r²SCAN gives Sr6CdZr(BO3)6 [R-3] a net magnetic moment μ of 0.0 μB/atom.

r2SCAN+rVV10 predicts that PdIn7Se20 [P1] has a crystal density of 5.30 g/cm³, an energy above the lowest-energy combination of other phases of 78 meV per atom and an atomization energy per atom of 3.13 eV/atom.

HSEsol gives InAl31Si16Te16 [P2] a volume per atom of 26 A^3/atom.

r²SCAN predicts that ramsdellite titanium dioxide(100) [Pnma] has an IP of 8.3 eV. In experiments on TiO2 (anatase, I41/amd), the ionisation energy is 7.3 eV (valence band maximum relative to vacuum).

a hybrid's calculation of manganese's light (HSE06 ΔSCF on r2SCAN+U's structure, scaled to measurement) predicts that double perovskite barium magnesium tungstate has a Mn²⁺ photoluminescence (PL) energy of 1.598 eV.

RPBE gives the (111) surface of LiPd7 [Fm-3m] an E_ads(C) from RPBE of 2.08 eV.

r²SCAN gives Ce5Si3 [I4/mcm] a net magnetic moment μ of 0.9 μB/atom.

r²SCAN gives Hf3Ni4Ge4(121) [Immm] (remark: on (121), N next to Hf, H to Hf and Ni) a r2SCAN E_act for NH3_ads dissociation of 0.83 eV and an E_TS(NH3 dissociation, r²SCAN) of -0.609 eV.

GGA-PBEsol predicts that Sc32SiSb31 [Im-3m] has a net magnetic moment μ of 0.0 μB/atom.

HSE gives Lu8Bi7TeO32 [C2] a calculated E_gap of 0.0 eV.

HSE predicts that GdMo5O8 [P21/c] has a calculated E_gap of 0.2 eV.

SCAN gives Li3Sc(BO3)2 [P21/c] a heat of formation of -2.8 eV/atom.

r²SCAN predicts that MnCoGe(210) [Pnma] has an electron work function of 4.6 eV.

r2SCAN+rVV10 predicts that SnB2S4 [Cccm] has a crystal density of 3.47 g/cm³, an energy above the lowest-energy combination of other phases of 42 meV per atom and an atomization energy per atom of 4.52 eV/atom.

r²SCAN predicts that Cu8Ga7ZrO16 [P1] has a net magnetic moment μ of 0.0 μB/atom.

the study of doping limits (r2SCAN, against HSE06's band edges) predicts that Mg2GaSbO6 [R3] has an n-type pinning energy below the CBM of 1.22 eV and a p-type pinning level E_pin − E_VBM of 2.31 eV.

r2SCAN+rVV10 gives RbK2BiSe3 [P213] a volume per atom of 34 A^3/atom.

r2SCAN, with faces that a learned potential relaxed and DFT didn't predicts that Fe2Co2Al7 [I4/mmm] has an energy of formation of a 5 nm nanocrystal based on surface slabs optimised with an ML potential instead of DFT of -0.147 eV/atom.

r2SCAN+D4 gives Sb8Te3 [R-3m] a bulk elastic modulus of 33 GPa.

r²SCAN predicts that PrAuGa2(02-21) [R-3m] (remark: on (02−21), C next to Pr, H to Ga and Pr) has a final-state energy for CH4 dissociation onto adjacent sites (r2SCAN) of -0.02 eV.

r²SCAN gives Li2Sr2Ni15(01-12) [R-3m] an electron work function of 3.4 eV.

HSE predicts that CdGa4Sb4S [R3m] has a calculated E_g^dir of 0.71 eV and a calculated band gap with SOC of 0.47 eV.

r²SCAN predicts that TaFeB [P-62m] has an E(lowest collinear) − E(noncollinear) of 16.9 meV per magnetic atom, a frozen-geometry noncollinear (NCL) energy gain of 18.2 meV per magnetic atom, a stabilisation energy of non-coplanar magnetic order with respect to the lowest-energy planar or collinear order of 0.0 meV per magnetic atom, an energy lowering from the trial's own spin structure to the most stable one found, whether collinear or non-collinear of 16.9 meV per magnetic atom, an angle between the nearest non-collinear spins of 120 degrees and a net magnetic moment per magnetic atom with unconstrained spin directions of 0.00 μ_B.

r²SCAN gives TaMn3 [P3m1] a shear modulus G of 103 GPa and a modulus of elasticity in tension of 234 GPa.